DD-r2SCANH with spin-orbit coupling predicts that 1T-PtS2 (space group P-3m1, no. 164) (at the r2SCAN+rVV10 geometry) has a computed minimum direct band gap of 1.44 eV.
r2SCAN+rVV10 predicts that Co2TiSi (space group Fm-3m) has an enthalpy of formation of -0.70 eV atom⁻¹. Experiment gives it a formation enthalpy of -245.6 kJ/mol (powder, 298 K, high-temperature direct synthesis calorimetry).
r2SCAN+D4 predicts that Mn3B4 (space group Immm, no. 71) has a net magnetization of 1.00 μB/atom.
G₀W₀@HSE06 predicts that Rb2AgVS4 (space group Fddd) (on the r2SCAN+rVV10 structure) has a computed Eg of 2.93 eV.